Calculated properties

Cs$_2$Hg$_3$I$_8$ (Cm, No. 8) / r²SCAN+rVV10, corrected for spin-orbit coupling / calculated E$_g$ (direct): 1.77 eV
UAl3 (Pm-3m) / r²SCAN+rVV10 / cell volume per atom: 19.6 A^3/atom [observed: volume = 19.23 Å³/atom (diffraction)]
Sr2Nb2O7 (Cmc21) / HSE06 / ΔH$_f$: -3.03 eV atom⁻¹
alpha-O$_3$Rh$_2$ / HSE06+D3 / a: 5.074 angstrom / c-axis lattice parameter: 13.744 angstrom [observed: a = 5.11, c = 13.83 Å (D5_1 type (corundum))]
Cd$_2$O$_4$Sn (Pbam, No. 55), structure from r2SCAN relaxation / HSE06 with spin-orbit coupling / calculated band gap E$_g$: 2.05 eV
GdAl2 (Fd-3m) / HSEsol / ΔH$_f$: -0.59 eV atom⁻¹
cubic Laves phase Fe$_2$Zr / revTPSS / a: 6.954 angstrom [observed: a = 7.06 Å]
OsGe2 (C2/m) / PET-OMATPES (a learned potential that was trained on r²SCAN), at its own relaxed structure and not DFT's / ΔH$_f$: -0.07 eV atom⁻¹
ErPdSb (F-43m) / rev-vdW-DF2 (remark: 4f levels left out) / calculated band gap E$_g$: 0.19 eV [observed: band gap = 0.28 eV (polycrystal, Arrhenius slope of high-temperature resistivity)]
melilite-type MgO$_7$Si$_2$Sr$_2$ / RPBE / cell volume per atom: 14.8 A^3/atom [observed: volume = 13.81 Å³/atom (293 K, diffraction)]
triclinic CuO$_4$W / vdW-DF3-opt2 / cell volume per atom: 11.2 A^3/atom [observed: volume = 11.10 Å³/atom (diffraction)]
C40 NbSi2 (P6222) / r²SCAN-L / magnetic moment per atom: 0.00 μB per atom
AlCaF$_6$Li (LiCAF) / r²SCAN+rVV10 / binding energy per atom relative to free atoms: 5.33 eV atom⁻¹
skutterudite CeP$_{12}$Ru$_4$, structure from r2SCAN relaxation / B3LYP / calculated E$_g$ (direct): 0.73 eV [observed: optical gap = 0.2 eV (filled skutterudite, optical)]
hexagonal B$_2$Re (P6$_3$/mmc, No. 194) / B3LYP / ΔH$_f$: -0.41 eV atom⁻¹
scheelite-type GeO$_4$Zr / vdW-DF3-opt2 / ΔH$_f$: -2.76 eV atom⁻¹
BaF$_4$Mg (Cmc2$_1$, No. 36) / PBE0 / calculated band gap E$_g$: 9.93 eV [observed: optical gap = 9.5 eV (absorption onset from transmission and excitation spectra)]
Be3Al2Si6O18 (P6/mcc) / revTPSS / elastic stiffness c33: 274 GPa / elastic stiffness c44: 61.0 GPa / elastic stiffness c66: 83.7 GPa [observed: C33 = 280 GPa (beryl), C44 = 66 GPa (beryl, single crystal, adiabatic), C66 = 97.25 GPa (beryl)]
marcasite-type P$_2$Ru (Pnnm, No. 58) / vdW-DF3-opt2 / ΔH$_f$: -0.65 eV atom⁻¹
kesterite Cu2ZnGeS4 (I-4), on the r2SCAN structure / DD-RSH-CAM with spin-orbit coupling / calculated E$_g$ (direct): 2.42 eV [observed: band gap = 2.11 eV (10 K, optical transmission)]
rock-salt BaS (Fm-3m), on the r2SCAN+rVV10 structure / an optimally tuned hybrid with spin-orbit coupling / calculated E$_g$ (direct): 3.98 eV [observed: smallest direct gap = 3.94 eV (NaCl structure, 2 K, at X)]
PtSbY (F-43m, No. 216) / r²SCANh / cell volume per atom: 23.6 A^3/atom [observed: volume = 23.05 Å³/atom (diffraction)]
cotunnite-type H$_2$Sr / r²SCAN0 / calculated band gap E$_g$: 5.20 eV
Ba$_2$BiFeS$_5$ (Pnma, No. 62) / PBEsol / longitudinal sound speed: 3.43 km s⁻¹ / transverse elastic wave velocity: 1.95 km s⁻¹ / Debye characteristic temperature: 216 K
OsSb2 (Pnnm) / PBE+D3 / calculated E$_g$ (direct): 0.80 eV
rock-salt KCl (Fm-3m) / r²SCAN / elastic stiffness c33: 46.3 GPa / elastic stiffness c44: 6.5 GPa / elastic stiffness c66: 6.5 GPa [observed: C44 = 6.29 GPa (rocksalt)]
LaAuSb2 (P4/nmm) / vdW-DF-cx / cell volume per atom: 25.5 A^3/atom [observed: volume = 25.66 Å³/atom (diffraction)]
O$_3$SrZr (Pnma, No. 62) / r²SCAN+rVV10 / cell volume per atom: 13.8 A^3/atom [observed: volume = 13.79 Å³/atom (diffraction)]
O$_4$Pb$_3$ (P4$_2$/mbc, No. 135) / r²SCAN0 / calculated E$_g$ (direct): 3.23 eV
B$_2$Bi$_4$O$_9$ (P2$_1$/c, No. 14) / revPBE+D3 / ΔH$_f$: -1.64 eV atom⁻¹
ThOTe (P4/nmm) / vdW-DF2 (remark: it relaxed far from the starting structure) / ΔH$_f$: -2.83 eV atom⁻¹
GdS$_3$Sc (Pnma, No. 62) / r²SCAN0 / spin moment of gadolinium: 7.01 μB